Compound  Space group  Case  experiment  Method  Result
VWNbO6  Cm  -  -  r2SCAN  density of states within about 0.2 eV of the Fermi level 0.371 states/eV per atom; spin polarisation near the Fermi level 41.14 %; largest spin moment on one atom 1.814 μB
monoclinic SnGeSi2O8  C2  -  -  r2SCAN  mean electron effective mass 0.59 m_e
orthorhombic Sr2TiSnO6  Pmm2  P = 7.5 GPa  -  HSE06+D3(BJ)-ATM  computed band gap 3.73 eV
LiPb  Pmmn  -  LiPb (R-3m): volume = 22.21 Å³/atom (diffraction)  r2SCAN  volume 23.8 Å³/atom